With HSE06 hybrid DFT, we obtain for Mn5V(PO4)6 (P1) a computed minimum direct band gap of 2.19 eV.

With r2SCAN meta-GGA, we obtain for Sc₃PdIn₃Ge₂ (P-62m) a volume per atom of 20.0 Å³ per atom.

With r2SCAN meta-GGA, we obtain for Cs₂Pb(SeO₃)₂ (R-3m) a minimum selenium–oxygen bond distance d_min of 1.70 angstrom, a minimum lead–oxygen bond distance d_min of 2.57 angstrom and a minimum cesium–oxygen bond distance d_min of 3.24 angstrom.

Calculations on La2WMoC3 (Cm) with r2SCAN meta-GGA yield a principal component of the electric field gradient at the tungsten site of -47.9 ×10²¹ V/m², a W quadrupolar asymmetry parameter ηQ of 0.33, a principal component of the electric field gradient at the molybdenum site of -19.0 ×10²¹ V/m², a Mo quadrupolar asymmetry parameter ηQ of 0.34, a magnitude of the Mo quadrupole coupling constant of 10.1 MHz and a maximum molybdenum nuclear quadrupole resonance (NQR) frequency of 2.97 MHz.

Calculations on Ba₂Ag₂CoO₂Se₂ (I4/mmm) with r2SCAN meta-GGA yield a m*_DOS (electrons) of 0.53 m0, a conduction band effective density of states Nc at 300 K of 9.7e+18 cm^-3, an energy difference from the first conduction band to the next with the same spin of 0.50 eV, a hole eff. mass of 0.90 m0, a density-of-states mass md* for holes of 1.5 m0 and a Nv at 300 K of 4.7e+19 cm^-3.

Calculations on Ti₆SiBi₂ (P-62m) with r2SCAN meta-GGA yield a minimum titanium–silicon bond distance d_min of 2.50 angstrom and a minimum titanium–bismuth bond distance d_min of 2.83 angstrom.

Calculations on MgMnPa2O8 (C2) with HSE06 hybrid DFT yield a computed band gap of 3.09 eV.

Calculations on C₁₄H₂₄Cl₁₂MnN₈Nb₆ (Fm-3m) with r²SCAN + SOC yield a spin part of the magnetisation of 0.06 T.

Calculations on CaZnCo2F8 (Cmmm) with r²SCAN+U yield an avg. Bader charge (Ca) of 1.68 e, an avg. Bader charge (Zn) of 1.53 e, an avg. Bader charge (Co) of 1.56 e and an avg. Bader charge (F) of -0.79 e.

With r²SCAN shifted to the HSE06 gap, we obtain for Na₆Pb₃P₄S₁₆ (R3m) a direct optical absorption onset E_onset at 1 μm⁻¹ of 3.50 eV, a computed absorption onset relative to the band gap of 0.22 eV, a direct optical absorption onset E_onset at 10 μm⁻¹ of 3.89 eV, a coefficient of direct absorption for 589 nm light of 0.00 per μm and an ideal solar cell efficiency for a 0.5 μm thick absorber with direct absorption only of 1.5 %.

Calculations on CaRuO₄ (P-1) with r²SCAN shifted to the HSE06 gap yield a computed absorption onset relative to the band gap of 0.06 eV, a direct optical absorption onset E_onset at 10 μm⁻¹ of 2.65 eV, a coefficient of direct absorption for 589 nm light of 0.00 per μm and an ideal solar cell efficiency for a 0.5 μm thick absorber with direct absorption only of 15.1 %.

Calculations on TaCoRuZn (F-43m) with r2SCAN meta-GGA yield a bulk modulus B0 of 219 GPa.

Calculations on YMg₅Pt (Cmcm) with r2SCAN meta-GGA yield a formation enthalpy of -0.44 eV/atom.

With r²SCAN+rVV10 shifted to the HSE06 gap, we obtain for C₁₆H₁₇NO₃S (P-1) a refractive index extrapolated to infinite wavelength of 1.79, an ε∞ of 3.22, a refractive index at a wavelength of 589 nm of 1.86, a long-wavelength Δn of 0.352, a double refraction for 589 nm light of 0.416 and a V-number of 16.

Calculations on Ac₂SiI₂ (R-3m) with r²SCAN + SOC yield a valence-band spin splitting Δv of 0.00 meV, a valence-band spin-splitting constant of 0.00 eV Å, an energy separation of the spin-split conduction bands of 0.00 meV and a spin-splitting strength α in the conduction band of 0.00 eV Å.

With r2SCAN meta-GGA, we obtain for TlHCO₂ (Pnna) a computed SOC-corrected minimum direct gap of 3.45 eV.

Calculations on SrIr₂ (P6₃/mmc) with r2SCAN meta-GGA yield a shear elastic modulus of 64.8 GPa, a modulus of elasticity of 171 GPa, a transverse contraction ratio of 0.32, a ρ_calc of 13.8 g cm⁻³, an inverse volume compressibility of 162 GPa and a universal anisotropy index (5G_V/GR + KV/KR − 6) of 0.10. Measurements on SrIr2 (cubic Laves phase C15 (MgCu2 type), Fd-3m) find a bulk modulus of 148.7 GPa.

Calculations on Ag₂ZnSnTe₄ (I-4) with r²SCAN+rVV10 yield an avg. Bader charge (Ag) of 0.14 e, an avg. Bader charge (Zn) of 0.58 e, an avg. Bader charge (Sn) of 0.81 e and an avg. Bader charge (Te) of -0.42 e.

Calculations on Sc₃PdCu₈ (P3m1) with r2SCAN meta-GGA yield a volume per atom of 14.1 Å³ per atom.

With r2SCAN meta-GGA, we obtain for ScCoSb (P-62m) a principal component of the electric field gradient at the scandium site of 0.08 ×10²¹ V/m², a Sc quadrupolar asymmetry parameter ηQ of 0.57, a magnitude of the Sc quadrupole coupling constant of 0.409 MHz, a maximum scandium nuclear quadrupole resonance (NQR) frequency of 0.085 MHz, a principal component of the electric field gradient at the cobalt site of 1.04 ×10²¹ V/m² and a Co quadrupolar asymmetry parameter ηQ of 0.13.

Calculations on Na₂NiV₂O₄F₆·2H₂O (P2₁/c) with r²SCAN+U yield a mean Na Bader volume of 8.1 Å^3, a mean Ni Bader volume of 8.7 Å^3, a mean V Bader volume of 6.4 Å^3, a mean O Bader volume of 15.0 Å^3, a mean H Bader volume of 1.8 Å^3 and a mean F Bader volume of 13.9 Å^3.

With r2SCAN meta-GGA, we obtain for K2YIO6 (Fm-3m) an electron effective mass of 0.57 m0.

With r2SCAN meta-GGA, we obtain for NpFe₄Al₈ (I4/mmm) a total magnetic moment per atom of 0.28 μ_B/atom.

With r2SCAN meta-GGA, we obtain for Eu₃Zn₂Sb₃O₁₄ (R-3m) a Sb 5s PDOS per atom integrated over occupied states of 0.7, a DOS-weighted average of E − E_VBM over occupied Sb 5s states of -8.40 eV, a Sb 5p PDOS per atom integrated over occupied states of 1.1, a DOS-weighted average of E − E_VBM over occupied Sb 5p states of -5.14 eV, an O 2p PDOS per atom integrated over occupied states of 5.0 and a DOS-weighted average of E − E_VBM over occupied O 2p states of -2.74 eV.